formula, space group, system, functional, calculated electronic band gap [eV], measured
rhombohedral Ga5Al2As5Sb2, "R3m, No. 160", -, hybrid DFT (HSE06), 0.40, -
stannite Cu2ZnSiTe4, -, -1.5% strain applied along the [110] axis, DFT (r2SCAN), 0.40, "unstrained Cu2ZnSiTe4 (tetragonal, I-42m): band gap 1.47 eV"
orthorhombic Mg2Co2Ga, "Immm, No. 71", -, DFT (r2SCAN), 0.00, -
C12H24N2Te2, P-1, -, PBEsol+D3(BJ), 0.99, -
Rb2Cd2SbBi, P4mm, -, DFT (r2SCAN), 0.00, -
rhombohedral In2Al5Sb6As, "R3m, No. 160", ε_biax = -4.5% in the (0001) plane, hybrid DFT (HSE06), 0.63, -
tetragonal Fe2C, "I4/mcm, No. 140", -, MS1, 0.00, -
trigonal Nb2Re2Se5Te3, "P3m1, No. 156", lattice fixed to that of Pt2Re2Se5Te3, GAM, 0.00, -
monoclinic Na2BaSrB2O6, "Cm, No. 8", ε_biax = -1% in the (100) plane, hybrid DFT (HSE06), 5.47, -
tetragonal HfCo2Sn, "P42/mmc, No. 131", without spin polarization, DFT-PBEsol, 0.00, -
Hf2SnGeO8, I-4m2, +1.5% shear strain between [110] and [001], hybrid DFT (HSE06), 4.99, -
MgO, -, -, DFT-PBEsol, 4.65, "band gap 8.0 eV (rock-salt, approximate value)"
Ti3Sn, Pm-3m, -, MS2, 0.00, -
monoclinic AgZnAlSe3, "Cm, No. 8", "Cm site ordering, fraction of unlike pairs = 57%", DSH, 2.02, -
trigonal BaCdO2, "P3121, No. 152", -, PBEsol+D3, 1.61, -
orthorhombic BiSbO2Se, "Cmmm, No. 65", -, GW (G₀W₀@HSE06), 0.55, -
tetragonal K2SeF2Cl4, "I4/mmm, No. 139", -, DFT (r2SCAN), 2.67, -
monoclinic Ca2Ti2SnO8, "C2/m, No. 12", -, hybrid DFT (HSE06), 4.75, -
MnAgCuAl, F-43m, -1% biaxial strain in the (001) plane, PBEsol+DMFT, 0.00, -
VPd2, Immm, "+2% biaxial strain in the (010) plane, other dimensions held", DFT-PBEsol, 0.00, -
monoclinic ScC2, "C2/c, No. 15", -, hybrid DFT (HSE06), 0.00, -
monoclinic CsRbNa2Cd2O4, "C2, No. 5", -, r2SCANh, 2.53, -
tetragonal PdRu8, "I4/mmm, No. 139", -, DFT (LDA), 0.00, -
cubic Sc3Sn, "Pm-3m, No. 221", -, vdW-DF-C09, 0.00, -
rhombohedral Rb3K2AgSb2, "R-3m, No. 166", -, hybrid DFT (HSE06), 1.29, -
tetragonal Li4Ag3, "I4/mmm, No. 139", lattice fixed to that of Mg4Ag3, OFR2, 0.00, -
Ba2ZnF6, I4/mmm, -3% biaxial strain in the (110) plane, hybrid DFT (HSE06), 7.22, -
β-Li3PO4, "Pmn21, No. 31", -1% strain applied along the [100] axis, GW (G₀W₀@PBEsol), 8.94, "unstrained Li3PO4 (γ, Pnma): band gap 8.0 eV (single crystal)"
tetragonal Ba2Cu2STeF2, "P4mm, No. 99", -, DFT (LDA), 1.42, -
cubic MgHfNi4, "F-43m, No. 216", -, DFT (LDA), 0.00, -
Ga2PAs, Cm, +1% biaxial strain in the (010) plane, hybrid DFT (HSE06), 1.84, "unstrained Ga2PAs (alloy, F-43m): band gap 2.0 eV (300 K)"
Cr2O3, Immm, spins up-up-down, hybrid DFT (HSE06), 3.46, Cr2O3 (R-3c): band gap 3.3 eV (crystalline)